First-principles data

Q: What does r2SCAN give for La$_{6}$VN [P2/c]?
A: The largest atomic moment is 3.04 μB, the magnetisation is 0.00 T, the size of the spin polarisation at Fermi level is 0.00 % and the lead of parallel spins over the best other order is -109 meV per magnetic atom.

Task: estimate the r2SCAN result for PuCmFe$_{4}$ [F$\bar{4}$3m].
Answer: largest atomic moment 7.23 μB, magnetisation 0.49 T, size of the spin polarisation at Fermi level 77 % and lead of parallel spins over the best other order -265 meV per magnetic atom

Q: What does r²SCAN+U give for monoclinic cupric oxide [C2/c]?
A: The largest atomic moment is 0.64 μB and the magnetisation is 0.00 T.
Experiment gives it an ordered moment of 0.65 μB (for Cu).

Task: estimate the r2SCAN result for NiPtF$_{6}$ [Fm$\bar{3}$m].
Answer: largest atomic moment 1.68 μB, magnetisation 0.00 T and lead of parallel spins over the best other order -27 meV per magnetic atom
Experiment gives NiPtF6 (LiSbF6 type, R-3) a saturation moment per atom of 0.136 μB (4.2 K, magnetization vs 1/H).

Task: estimate the SCAN result for PbCuO2 [Imma].
Answer: largest atomic moment 0.59 μB, magnetisation 0.00 T and lead of parallel spins over the best other order -73 meV per magnetic atom

Task: estimate the r²SCAN+U result for Mg$_{4}$MnV$_{3}$(PO$_{4}$)$_{4}$(OH)F$_{3}$ [P1] (remark: the magnetic order is undecided).
Answer: largest atomic moment 4.17 μB, magnetisation 0.06 T and lead of parallel spins over the best other order -48 meV per magnetic atom

Q: What does r2SCAN give for Mn$_{2}$Co$_{4}$AlSi [R$\bar{3}$m]?
A: The largest atomic moment is 2.94 μB, the magnetisation is 1.18 T, the size of the spin polarisation at Fermi level is 90 % and the lead of parallel spins over the best other order is 36 meV per magnetic atom.

Task: estimate the r2SCAN result for Co$_{2}$Pt$_{3}$ [P$\bar{3}$m1].
Answer: largest atomic moment 2.15 μB, magnetisation 0.00 T, size of the spin polarisation at Fermi level 0.00 % and lead of parallel spins over the best other order -9 meV per magnetic atom

Q: What does r²SCAN+U give for MnScTiO$_{5}$ [Cmc2$_{1}$]?
A: The largest atomic moment is 3.23 μB, the magnetisation is 0.00 T and the lead of parallel spins over the best other order is -1 meV per magnetic atom.

Task: estimate the r²SCANh result for LiMnO2 [I41/a].
Answer: largest atomic moment 3.27 μB, magnetisation 0.00 T and lead of parallel spins over the best other order -31 meV per magnetic atom
As measured, LiMnO2 (Pmmn) has an ordered moment of 3.69 μB (for Mn, at 11 K, by neutron diffraction, on a powder).

Q: What does r2SCAN give for Fe2TaGa [Fm-3m]?
A: The largest atomic moment is 1.99 μB, the magnetisation is 0.00 T, the size of the spin polarisation at Fermi level is 0.00 % and the lead of parallel spins over the best other order is -14 meV per magnetic atom.

Task: estimate the r2SCAN result for Nb3Cr2In [P-1].
Answer: largest atomic moment 2.50 μB, magnetisation 0.00 T and size of the spin polarisation at Fermi level 1 %

Task: estimate the r2SCAN result for GaZr$_{3}$N$_{5}$ [Cm] (remark: the magnetic order is undecided).
Answer: largest atomic moment 0.17 μB, size of the spin polarisation at Fermi level 23 % and lead of parallel spins over the best other order 0.0 meV per magnetic atom

Task: estimate the r2SCAN result for SrCa$_{2}$BiN$_{3}$ [Cmm2] (remark: the magnetic order is undecided).
Answer: largest atomic moment 0.15 μB, magnetisation 0.01 T and size of the spin polarisation at Fermi level 17 %

Task: estimate the r²SCAN+rVV10 result for Ba$_{2}$NiAlN$_{3}$ [Pca2$_{1}$].
Answer: largest atomic moment 1.03 μB, magnetisation 0.00 T and lead of parallel spins over the best other order -39 meV per magnetic atom

Q: What does r2SCAN give for Ti4MnC3 [P63/mmc]?
A: The largest atomic moment is 3.90 μB, the magnetisation is 0.00 T, the size of the spin polarisation at Fermi level is 0.00 % and the lead of parallel spins over the best other order is -15 meV per magnetic atom.

Q: What does r²SCAN+U give for FeO (iron(II) oxide) [P4$_{2}$/mmc]?
A: The largest atomic moment is 3.40 μB, the magnetisation is 0.00 T and the lead of parallel spins over the best other order is -74.9 meV per magnetic atom.
Experiment gives FeO (Fm-3m) an ordered moment of 4.03 μB (for Fe, for the composition Fe₀.₉₉O, at 8 K, by neutron diffraction, on a powder).

Task: estimate the r²SCAN+U result for Cu$_{2}$O(SO$_{4}$) (copper oxysulfate) [C2/c].
Answer: largest atomic moment 0.70 μB, magnetisation 0.00 T and lead of parallel spins over the best other order -12 meV per magnetic atom
When Cu2O(SO4) (monoclinic dolerophanite, C2/m) is measured, the ordered moment is 0.86 μB (for Cu, 1.5 K, neutron powder diffraction). When CuS0.5O2.5 (alloy, C2/m) is measured, the saturation moment per atom is 0.0575 μB (along b, 1.5 K, neutron diffraction).

Task: estimate the r2SCAN result for ZrTiWMn$_{3}$ [P6$_{3}$mc].
Answer: largest atomic moment 2.73 μB, magnetisation 0.00 T and size of the spin polarisation at Fermi level 0.00 %

Task: estimate the r²SCAN+rVV10 result for Fe$_{3}$Ni$_{3}$Sb$_{4}$ [C2/m] (remark: the magnetic order is undecided).
Answer: largest atomic moment 2.87 μB, magnetisation 0.57 T, size of the spin polarisation at Fermi level 11 % and lead of parallel spins over the best other order 0.0 meV per magnetic atom

Task: estimate the r²SCAN+rVV10 result for Fe$_{3}$Co$_{2}$Rh [P4/mmm].
Answer: largest atomic moment 3.38 μB, magnetisation 2.27 T, size of the spin polarisation at Fermi level 49 % and lead of parallel spins over the best other order 27 meV per magnetic atom

Task: estimate the r2SCAN result for KCuMnS$_{2}$ [I$\bar{4}$m2].
Answer: largest atomic moment 3.95 μB, magnetisation 0.00 T and lead of parallel spins over the best other order -163 meV per magnetic atom

Task: estimate the r2SCAN result for SrMn$_{2}$GaAsO$_{3}$ [I4mm].
Answer: largest atomic moment 3.89 μB, magnetisation 0.00 T and lead of parallel spins over the best other order -164 meV per magnetic atom

Task: estimate the r²SCAN+rVV10 result for Gd$_{2}$SnO$_{5}$ [Pnma] (remark: the magnetic order is undecided).
Answer: largest atomic moment 6.87 μB, magnetisation 0.00 T and lead of parallel spins over the best other order -2 meV per magnetic atom

Task: estimate the r²SCAN+U+rVV10 result for CuZn$_{9}$O$_{10}$ [P1].
Answer: largest atomic moment 0.69 μB and lead of parallel spins over the best other order -7 meV per magnetic atom

Task: estimate the r²SCAN+U+rVV10 result for MoSeF$_{7}$ [P$\bar{1}$].
Answer: largest atomic moment 1.72 μB, magnetisation 0.00 T and lead of parallel spins over the best other order -3 meV per magnetic atom

Task: estimate the r2SCAN result for TiCrMnC [P4/nmm].
Answer: largest atomic moment 2.87 μB

Task: estimate the r²SCAN+rVV10 result for MgMn2Rh2P4 [P21/m].
Answer: largest atomic moment 2.74 μB, magnetisation 0.00 T, size of the spin polarisation at Fermi level 0.00 % and lead of parallel spins over the best other order -50.5 meV per magnetic atom

Q: What does r2SCAN give for SmAgUO$_{5}$ [C2/m] (remark: 4f moments left out; the magnetic order is undecided)?
A: The largest atomic moment is 0.69 μB, the magnetisation is 0.00 T, the size of the spin polarisation at Fermi level is 100 % and the lead of parallel spins over the best other order is 0.0 meV per magnetic atom.

Task: estimate the r²SCAN+rVV10 result for Rb$_{4}$CuPdS$_{4}$ [C2/m] (remark: the magnetic order is undecided).
Answer: largest atomic moment 0.37 μB, magnetisation 0.04 T and lead of parallel spins over the best other order 0.0 meV per magnetic atom

Task: estimate the r²SCAN+U result for CuVF4 [P21/c] (remark: the magnetic order is undecided).
Answer: largest atomic moment 1.56 μB, magnetisation 0.28 T and lead of parallel spins over the best other order 0.5 meV per magnetic atom

Q: What does r2SCAN give for Co$_{5}$Pd$_{3}$ [P4/mmm]?
A: The largest atomic moment is 2.13 μB, the magnetisation is 1.25 T, the size of the spin polarisation at Fermi level is 62 % and the lead of parallel spins over the best other order is 35 meV per magnetic atom.